Computed values

Task: estimate the r²SCAN+rVV10 result for Sn4S5Se3 (space group P3m1) (-3% biaxial strain in the (0001) plane).
Answer: computed band gap 0.27 eV
In experiments on unstrained SnS1.25Se0.75 (alloy, P-3m1), the optical gap is 1.71 eV (300 K, piezoreflectance).

Q: What does GGA-PBEsol give for FeP (space group Pnma) (on the lattice of FeAs)?
A: The mean nearest-neighbour distance is 2.284 angstrom and the average of the 6 shortest interatomic distances from the P site is 2.381 angstrom.

Q: What does GGA-PBEsol give for a freestanding sheet of As₄Se₃S₃ (uniaxially strained by +4% along a shortest lattice vector, transverse dimensions unchanged)?
A: The electron band mass is 0.91 m_0.

Q: What does r²SCAN+SOC give for tetragonal BaTiO3 (space group P4mm) (-0.5% biaxial strain in the (100) plane)?
A: The cell volume per atom is 12.9 Å³/atom.
Experimentally, unstrained BaTiO3 (P4mm) has a volume of 12.81 Å³/atom (298 K, diffraction).

Task: estimate the LAK result for WMo₂ (space group Fmmm, orthorhombic) (remark: doubtful: it includes the strain energy of another functional's geometry).
Answer: formation energy 0.05 eV atom⁻¹

Q: What does GGA-PBE give for Nb₅Ni₄Cu₄ (space group I4/m, tetragonal)?
A: The cell length a is 10.12 angstrom and the lattice constant c is 3.613 angstrom.

Q: What does HSEsol give for CdMnTe2 (space group Cm) (+1.5% shear strain between [100] and [010])?
A: The maximum local spin moment is 4.422 μB.

Q: What does PBE+D3(BJ) give for BiSb₃Se₆ (space group R3m, rhombohedral) (shear strain of +1.5% between the [11̄00] and [0001] directions)?
A: The total energy per atom referenced to zero strain is 0.591 meV/atom and the shear stress σs is 0.480 GPa.

Q: What does DFT-LDA give for Al₂SeS (space group P6̄m2, hexagonal) (+1.6% biaxial strain parallel to (0001))?
A: The computed band gap is 0.99 eV.

Q: What does MACE-MPA-0 (machine-learned potential) give for Co₂RhPt (space group P3m1, trigonal)?
A: The elastic stiffness c44 is 61.78 GPa, the Poisson's ratio νH in the Hill approximation is 0.324, the polycrystalline longitudinal elastic wave velocity vl is 5.126 km s⁻¹, the polycrystalline transverse sound velocity is 2.615 km s⁻¹ and the Debye temperature from elastic wave velocities is 368.2 K.

Task: estimate the revPBE result for a freestanding sheet of YInTe₂Cl₂ (biaxially strained in plane by +2.4%).
Answer: computed band gap 1.92 eV

Q: What does GGA-PBE give for NiCu3 (space group R-3m) (+0.5% biaxial strain in the (0001) plane) (remark: doubtful)?
A: The average in-plane stress (tensile positive) is 1.522 GPa.

Task: estimate the GGA-PBE result for La₂TiO₅ (space group Pnma, orthorhombic) (-1% [100] uniaxial strain).
Answer: direction-averaged hole mass mh (harmonic mean) 2.487 m_0, total energy per atom referenced to zero strain 0.611 meV/atom and uniaxial tensile stress (negative in compression) -1.091 GPa

Task: estimate the GFN1-xTB (tight binding) result for Si₅GeN₈ (space group Cc, monoclinic) (-2.4% strain along the [100] axis, no transverse cell relaxation) (remark: doubtful).
Answer: direction-averaged hole mass mh (harmonic mean) 2.385 m_0

Task: estimate the DFT-LDA result for FeCoPt3Ni3 (space group P-4m2).
Answer: net magnetic moment μ 0.97 μB/atom

Q: What does DFT-LDA give for CuGe2TiO5 (space group P3m1)?
A: The cell volume per atom is 12.7 Å³/atom.